Computed values

We ran PBEsol on HgZn$_3$Au$_4$Zr$_8$ [Immm] and found that its cell volume per atom is 18.7 Å^3/atom.
When Zn$_2$Hg$_2$CdS$_5$ [R3m] (pressure: 2 GPa) is calculated with r²SCAN, the CBM effective mass is 0.12 m_e.
When C$_2$H$_6$Cl$_5$SeTa [Cmc2$_1$] is calculated with r2SCAN+D3(BJ)+SOC (remark: doubtful: it includes the strain energy of another functional's geometry), the enthalpy of formation is -0.78 eV/atom.
When PbNaSeF [P4/nmm] is calculated with r²SCAN, the enthalpy of formation is -1.52 eV/atom.
When GaFeRbF$_6$ [P312] (strained +3.6% in shear between [0001] and [1$\bar{1}$00]) is calculated with LDA+U, the net spin moment is 0.44 μ_B/atom.
We ran MN15-L on chalcopyrite silver aluminium selenide and found that its CBM effective mass is 0.18 m_e.
We ran r²SCAN on Al$_2$GaSc$_3$N$_6$ [Cm] (-0.8% uniaxial strain parallel to [001]) and found that its cell volume per atom is 12.1 Å^3/atom.
We ran PBEsol0 on Sn$_3$TiS$_8$ [R$\bar{3}$m] (biaxially strained by -1% in the (11$\bar{2}$0) plane) and found that its computed bandgap energy is 1.99 eV.
When Mg4ZrAg5 [P4/mmm] is calculated with r²SCAN, the cell volume per atom is 18.3 Å^3/atom.
We ran PBEsol on Ti$_2$CuTe$_4$ [C2/m] and found that its K$_0$ is 63 GPa.
When CoFeZr [Imma] is calculated with SevenNet-l3i5 (machine-learned potential), the enthalpy of formation is -0.34 eV/atom.
When cubic calcium metasilicate perovskite (-3% uniaxial strain parallel to [001]) is calculated with PBEsol, the hole effective mass (harmonic mean over directions) is 0.871 m_e, the strain energy per atom is 8.186 meV/atom and the uniaxial stress (+ tensile, − compressive) is -9.849 GPa.
We ran TM on OsBa$_2$P$_2$ [I4/mmm] (pressure: 4 GPa) and found that its near-Fermi-level density of states (DOS, window half-width ≈ 0.2 eV) is 0.407 states/eV per atom, its spin polarization around the Fermi energy is -44.75 % and its maximum site-projected spin moment is 0.300 Bohr magnetons.
We ran HSE06+D3 on C$_5$FeO$_5$ [C2/c] (pressure: 1 GPa) and found that its cell volume per atom is 14.6 Å^3/atom. In experiments on C5FeO5 (C2/c) at ambient pressure, the volume is 16.01 Å³/atom (diffraction).
We ran PBEsol+D3 on Sr$_4$SeTe$_3$ [Cmmm] (+1.2% uniaxial strain parallel to [100]) and found that its hole effective mass (harmonic mean over directions) is 0.374 m_e.
We ran LDA on Hf2FeIn [P4/mmm] and found that its cell volume per atom is 17.4 Å^3/atom.